1. CaY2Ge4O12 (Cmme): DFT-r2SCAN bulk elastic modulus 124 GPa
2. cubic Ir7Ho4Ge6 (#229): r²SCAN, from the optical spectrum Drude plasma energy ħω_p 2.54 eV
3. tetragonal Ga7PdPr2 (#115): DFT-PBEsol (remark: 4f moments left out) total magnetic moment per atom 0.00 μB/atom
4. Sc2Ni2In (P4/mbm): r²SCAN+rVV10 bulk elastic modulus 110 GPa
5. wurtz-stannite HgCu2SiS4: phonons at Γ and the response to a field (r²SCAN+rVV10) zero-frequency dielectric constant ε(0) given to AMSET 12.2, effective polar phonon frequency in energy units 20 meV
6. (301) tetragonal RuTa8 surface (#139): r²SCAN+rVV10 WF 4.81 eV
7. ThTe2I2 (C2/m): r²SCAN with independent particles and HSE06's gap polarization anisotropy of the absorption onset 0.79 eV, high-frequency dielectric constant ε∞ in the independent-particle approximation 7.10, theoretical maximum solar cell efficiency for a film 500 nm thick 20.2 %, α at λ = 589 nm 14.93 per μm
8. tetragonal Al5Cu (#123): isotropic Eliashberg theory in PBEsol Tc (isotropic Migdal–Eliashberg) 0.5 K
9. α-Bi2O5Se (#39): r²SCAN+rVV10 heat of formation -1.26 eV per atom [lab value: formation enthalpy -959.49 kJ/mol (298.15 K, determinations scatter widely, none recommended, calorimetry)]
10. rhombohedral Cu2BaGe (#166): DFT-r2SCAN density 6.35 g/cm3, formation energy ΔEcp relative to the most competing phases 79 meV/atom, cohesive energy 3.71 eV per atom, N(EF) 0.39 per eV per atom
11. (110) chalcopyrite zinc silicon nitride surface: DFT-r2SCAN surface energy γ 2.32 J m⁻²
12. β-V4As3: DFT-r2SCAN modulus of rigidity (G) 80 GPa, Young's modulus (Y) 193 GPa
13. L12 SnNi3 (#221): DFT-r2SCAN volume per atom 12.5 Å3/atom [lab value: volume 13.03 Å³/atom (diffraction)]
14. cubic PtBaSi (#198): r²SCAN, from the Fermi surface ⟨ħω_p⟩ 2.49 eV
15. K3BAs2 (C2/c), temperature: 100: DFT-r2SCAN maximum directional lattice thermal conductivity at 100 K from the Boltzmann transport equation with r2SCAN 2.56 W/m-K, average lattice thermal conductivity κL at 100 K without isotope scattering (Boltzmann transport equation, r2SCAN) 2.06 W/m-K, relative weight of four-phonon processes in the scattering of heat-conducting phonons at 100 K (r2SCAN Boltzmann transport) 8.2 %, MFP below which phonons contribute 50% of κ_lat at 100 K (r²SCAN, BTE) 43.6 nm, aa component of the lattice thermal conductivity tensor at 100 K (BTE with r2SCAN force constants) 2.28 W/m-K, lattice thermal conductivity along the b axis at 100 K (BTE, r2SCAN) 1.59 W/m-K
16. hexagonal CuZr5Sb3 (#193): the bands' velocities (r²SCAN, with PBEsol's spin-orbit correction) plasma energy ħω_p (r2SCAN) 2.87 eV
17. Gd3CuO6 (Ia-3): DFT-HSE06 position of the strongest IR peak (HSE06) 258 cm⁻¹, IR intensity of the strongest mode (HSE06) 2354 km/mol per formula unit, volume-normalized sum of all IR mode intensities calculated with HSE06 62.33 km/mol per Å³, HSE06 intensity of the strongest IR band as a share of the total IR intensity 26 %, highest Γ-point phonon frequency without LO–TO splitting (HSE06) 560 cm⁻¹
18. trigonal In2Sb4S9 (#165): strained cells' levels (r²SCAN, without spin-orbit coupling) deformation potential constant for holes 3.2 eV
19. monoclinic CdTeSe2 (#4), no spin: HSE06+D3 calculated band gap 1.17 eV
20. Li2AuSn (F-43m): DFT-PBEsol calculated band gap 0.00 eV
21. Bi6TaO12 (R-3): r²SCAN+rVV10, from the optical spectrum Drude plasma energy ħω_p 1.50 eV
22. Sc3CuGe3 (C2/m): DFT-r2SCAN volume per atom 17.9 Å3/atom
23. orthorhombic Ag2S3 (#43): DFT-r2SCAN electron-phonon coupling strength calculated with r2SCAN at a hole concentration of 0.05 per atom 0.461, logarithmic average phonon frequency ω_log at 0.05 holes per atom in r2SCAN 6.9 meV, superconducting critical temperature Tc at a hole doping of 0.05 per atom (anisotropic theory, r2SCAN) 0.5 K, r2SCAN Tc for p-type doping of 0.05 holes per atom 0.5 K
24. tetragonal MoSc2O6 (#136): DFT-r2SCAN (remark: without LO-TO splitting) maximum zone-center phonon frequency (no LO-TO splitting) 831 cm⁻¹
25. half-Heusler SnPdTi: DFT-HSE06 calculated minimum direct band gap 1.68 eV, calculated fundamental gap including spin–orbit effects 0.72 eV, density 7.81 g/cm3, formation energy ΔEcp relative to the most competing phases -64 meV/atom
26. tetragonal Au3Ag2 (#83): r²SCAN+rVV10 heat of formation -0.07 eV per atom
27. monoclinic Bi8Pt3Co (#10): DFT-r2SCAN room-temperature resistivity 19.8 uOhm cm
28. trigonal ZnMg2As2 (#156): DD-RSH-CAM with spin-orbit coupling calculated band gap 1.13 eV
29. Nb2Co3Ge (P63/mmc): DFT-r2SCAN volume per atom 13.7 Å3/atom
30. trigonal BiSb2S3 (#164): r²SCAN+rVV10 width of the energy window where the principal components of Re ε differ in sign 0.00 eV, CIELAB chroma C*ab 8, CIELAB lightness 74, CIELAB red–green component 0.00, b* (yellowness/blueness) -8, α_sol (flat surface) 56 %
31. Y3Mg2Cu3 (P63/mcm): DFT-r2SCAN heat of formation -0.19 eV per atom
32. monoclinic NiMnSi2 (#11): DFT-r2SCAN modulus of rigidity (G) 83 GPa, Young's modulus (Y) 209 GPa